Simulation summary

When Na2CrO4 in R-3 ((0001) plane strained biaxially by -0.5%) is calculated with GGA-PBEsol, the static dielectric constant is 6.4.

We ran HSE06 on ordered Mg0.25Cd0.25Hg0.5Se in P-1 ((010) plane strained biaxially by +2.4%) and found that its calculated band gap is 2.09 eV.

We ran GGA-PBEsol on W2O5 in C2/c (-3% biaxial strain in the (001) plane, other dimensions held) and found that its density of states within about 0.4 eV of the Fermi level is 0.298 states/eV per atom, its energy relative to the unstrained cell is 29.03 meV/atom and its mean in-plane stress, positive in tension is -13.54 GPa.

When Na2GaBO4 in I-4 is calculated with SevenNet-l3i5 (machine-learned potential), the elastic constant C44 is 72.43 GPa, the Poisson's ratio (Hill average) is 0.294, the longitudinal speed of sound in a polycrystal is 6.662 km/s, the transverse speed of sound in a polycrystal is 3.601 km/s and the elastic Debye temperature is 538.1 K.

We ran r²SCAN+D3(BJ) on C34H28N4 in C2/m (under 3 GPa pressure) and found that its volume is 8.3 Å³ per atom. In the lab, C34H28N4 (C2/m) at ambient pressure shows a volume of 10.25 Å³/atom (296 K, diffraction).

We ran r²SCAN on InSbO4 in Cmmm and found that its formation energy is -1.76 eV per atom.

When chalcopyrite AgAlSe2 (-0.5% uniaxial deformation along [001]) is calculated with HSE06, the volume is 24.7 Å³ per atom. As measured, unstrained AgAlSe2 (I-42d) has a volume of 23.83 Å³/atom (diffraction).

When NbTi2S2Se4 in P3m1 is calculated with r²SCAN+D3(BJ), the density is 4.847 g/cm³, the mean distance to the nearest neighbour is 2.531 Å, the lattice constant a is 3.424 Å, the lattice constant c is 19.19 Å and the mean distance from the Nb site to its 6 nearest neighbours is 2.495 Å.

When post-perovskite MgSiO3 (+1.2% uniaxial deformation along [100]) is calculated with r²SCAN, the volume is 8.2 Å³ per atom. Experimentally, unstrained MgSiO3 (Pbca) has a volume of 10.41 Å³/atom (diffraction).

We ran MACE-MPA-0 (machine-learned potential) on LiBeP in P63/mmc and found that its lowest optical phonon at the zone centre (negative if imaginary) is 106.3 cm⁻¹.

When Tl2PBi in I-42d (+1.5% shear deformation between [001] and [110]) is calculated with r²SCAN, the density of states within about 0.2 eV of the Fermi level is 0.094 states/eV per atom, the energy relative to the unstrained cell is 0.508 meV/atom and the shear stress is 0.325 GPa.

We ran MS-B86bl on ordered CdBe2Se1.5Te1.5 in P3m1 and found that its volume is 23.9 Å³ per atom.